Computed values

r2SCAN+D3(BJ) run on hexagonal zinc tin nitride (P-6m2, No. 187) finished: mass per unit volume = 6.053 g/cc, mean nearest-neighbour distance = 1.978 angstrom, cell parameter a = 3.426 angstrom, lattice parameter c = 5.724 angstrom, average Sn-site bond length (3 nearest neighbors) = 1.978 angstrom
LDA run on monoclinic SnHfSiO₆ (P2, No. 3) finished: mass per unit volume = 3.973 g/cc, mean nearest-neighbour distance = 1.750 angstrom, cell parameter a = 5.547 angstrom, lattice parameter b = 6.273 angstrom, lattice parameter c = 5.673 angstrom, conventional unit-cell parameter β = 116.9 °
PBE run on monoclinic YAl₅N₆ (C2/m, No. 12) finished: mass per unit volume = 4.427 g/cc, mean nearest-neighbour distance = 2.008 angstrom, cell parameter a = 13.07 angstrom, lattice parameter b = 3.008 angstrom, lattice parameter c = 6.042 angstrom, conventional unit-cell parameter β = 103.5 °
PBE run on Ti2N2O (Cmc21) finished: mass per unit volume = 2.779 g/cc, mean nearest-neighbour distance = 1.860 angstrom, cell parameter a = 10.10 angstrom, lattice parameter b = 6.051 angstrom, lattice parameter c = 5.466 angstrom, average Ti-site bond length (4 nearest neighbors) = 1.896 angstrom
PBEsol run on TaTi2C3 (P-3m1) finished: mass per unit volume = 8.412 g/cc, mean nearest-neighbour distance = 2.169 angstrom, cell parameter a = 3.081 angstrom, lattice parameter c = 7.507 angstrom, average Ti-site bond length (6 nearest neighbors) = 2.166 angstrom
PBEsol run on tetragonal TiW₃Co₈ (P-4m2, No. 115) finished: mass per unit volume = 12.74 g/cc, mean nearest-neighbour distance = 2.431 angstrom, cell parameter a = 4.622 angstrom, lattice parameter c = 6.533 angstrom, average W-site bond length (16 nearest neighbors) = 2.737 angstrom
PBEsol run on alpha-quartz silicon dioxide finished: mass per unit volume = 2.578 g/cc, mean nearest-neighbour distance = 1.621 angstrom, cell parameter a = 4.958 angstrom, lattice parameter c = 5.452 angstrom, average Si-site bond length (4 nearest neighbors) = 1.623 angstrom; vs expt.: density 2.65 g/cm³ (α-quartz (low quartz)), a = 4.913, c = 5.405 Å (alpha quartz, 298 K, X-ray powder diffraction)
PBEsol run on orthorhombic indium monoselenide (Pnnm, No. 58) finished: mass per unit volume = 6.303 g/cc, mean nearest-neighbour distance = 2.646 angstrom, cell parameter a = 4.468 angstrom, lattice parameter b = 11.06 angstrom, lattice parameter c = 4.133 angstrom, average Se-site bond length (3 nearest neighbors) = 2.692 angstrom; vs expt.: InSe (phase not stated): density 5560 kg/m³
PBE run on hexagonal ordered Mo₀.₅W₀.₅N (P-6m2, No. 187), P-6m2 ordering, 6% unlike pairs finished: mass per unit volume = 12.61 g/cc, mean nearest-neighbour distance = 2.176 angstrom, cell parameter a = 2.856 angstrom, lattice parameter c = 22.96 angstrom
PBE run on half-Heusler LuPtBi finished: mass per unit volume = 12.98 g/cc, mean nearest-neighbour distance = 2.887 angstrom, cell parameter a = 6.667 angstrom, average Lu-site bond length (4 nearest neighbors) = 2.887 angstrom; vs expt.: a = 6.578 Å (single crystal, X-ray diffraction)
PBE run on Hg2Zn2S3Te (P3m1) finished: mass per unit volume = 6.108 g/cc, mean nearest-neighbour distance = 2.497 angstrom, cell parameter a = 4.132 angstrom, lattice parameter c = 13.90 angstrom, average Hg-site bond length (4 nearest neighbors) = 2.652 angstrom
rev-vdW-DF2 run on trigonal WZrS₃Se (P3m1, No. 156) finished: mass per unit volume = 5.992 g/cc, mean nearest-neighbour distance = 2.516 angstrom, cell parameter a = 3.472 angstrom, lattice parameter c = 11.95 angstrom, average Zr-site bond length (6 nearest neighbors) = 2.535 angstrom
PBEsol run on trigonal Ga₅AlN₅Sb (P3m1, No. 156) finished: mass per unit volume = 5.764 g/cc, mean nearest-neighbour distance = 1.998 angstrom, cell parameter a = 3.159 angstrom, lattice parameter c = 18.91 angstrom, average N-site bond length (4 nearest neighbors) = 1.938 angstrom
PBE run on cubic MgCr₂Se₄ (Fd-3m, No. 227) finished: mass per unit volume = 4.748 g/cc, mean nearest-neighbour distance = 2.557 angstrom, cell parameter a = 10.75 angstrom, average Cr-site bond length (6 nearest neighbors) = 2.554 angstrom
PBE run on double perovskite Ba₂NiMoO₆ (remark: not the ground state) finished: mass per unit volume = 6.556 g/cc, mean nearest-neighbour distance = 2.143 angstrom, cell parameter a = 8.104 angstrom, average Ni-site bond length (6 nearest neighbors) = 2.110 angstrom; vs expt.: a = 8.049 Å (diffraction)
PBE run on BaMgS2 (R-3m) finished: mass per unit volume = 3.747 g/cc, mean nearest-neighbour distance = 2.843 angstrom, cell parameter a = 4.129 angstrom, lattice parameter c = 20.33 angstrom, average Ba-site bond length (6 nearest neighbors) = 3.124 angstrom